Computed values

According to DFT-r2SCAN, Mn$_2$CoSb (F$\bar{4}$3m) has a density of 8.36 g/cm³, a cohesive energy of 3.41 eV/atom and a states at Fermi level of 0.43 per eV per atom.
According to DFT-r2SCAN, ilmenite-type NaBiO$_3$ has a density of 6.49 g/cm³, an energy above competing phases of -20 meV/atom and a cohesive energy of 3.65 eV/atom. In the lab, it shows a density of 6.5 g/cm³ (given as relative density).
At the DFT-r2SCAN level, Ba$_3$CrO$_5$ (I4/mcm) shows a net moment of 0.0 μB per atom.
At the DFT-r2SCAN level, SrMn$_3$O$_4$ (Pm$\bar{3}$m) shows a net moment of 0.0 μB per atom.
At the DFT-r2SCAN level, Ca2MnRuGe2 (P4/nmm) shows a density of 5.01 g/cm³, an energy above competing phases of 2 meV/atom, a cohesive energy of 4.18 eV/atom and a states at Fermi level of 0.23 per eV per atom.
At the DFT-HSE06 level, monoclinic Li$_2$ZrO$_3$ shows a calculated band gap of 5.5 eV. In experiments on it, the smallest direct gap is 5.5 eV (powder, UV-vis diffuse reflectance).
According to r2SCAN+U, Na$_5$Ni$_2$F$_{12}$ (C2) has a density of 3.18 g/cm³ and an energy above competing phases of 32 meV/atom.
According to vdW-DF3-opt2, the Ho-Pd-Au-Pb compound HoPd4Au2Pb (I4/mmm) (remark: 4f moments left out) has a net moment of 0.0 μB per atom.